DFT results

We ran r2SCAN meta-GGA on Ta3LuO9 [P21/m] and found that its V/N is 12.2 Å^3/atom. We ran DFT-LDA on GaInSb2 [Cm] and found that its V/N is 30.7 Å^3/atom. We ran DFT (PBE) on SiGe7 [P3m1] and found that its V/N is 23.4 Å^3/atom. When AgLi4Cl5 [R-3m] (-1% [11-20] uniaxial strain) is calculated with DFT-LDA, the V/N is 16.3 Å^3/atom. When SnMg3O4 [Cm] is calculated with MACE-MPA-0 (machine-learned potential), the V/N is 13.9 Å^3/atom. Experimentally, CaH12O6Br2 (P321) has a volume of 11.04 Å³/atom (diffraction). We ran MACE-MPA-0 (machine-learned potential) on CaH12O6Br2 [P321] and found that its V/N is 11.3 Å^3/atom. When HfTaO4 [P4/mmm] is calculated with SevenNet-0 (machine-learned potential), the V/N is 10.7 Å^3/atom. When VMnZn6 [P4/mmm] is calculated with DFT-LDA, the V/N is 12.5 Å^3/atom.